DFT results

Compound & Symmetry & Theory & Remark & Result & experiment \\
\hline
orthorhombic FeCo₃Ga₂ & Cmmm, orthorhombic & r2SCAN & doubtful: it includes the strain energy of another functional's geometry & ΔHf -0.21 eV per atom & - \\
cubic Nb₃Sb & Pm3̄n, cubic & r2SCAN & - & D_calc 9.033 g/cm³; mean NN distance 2.718 Å; cell length a 5.280 Å; average distance d_avg from Sb to the 12 nearest atoms 2.952 Å & density 9.126 g/cm³ (β-W), a = 5.264 Å (diffraction) \\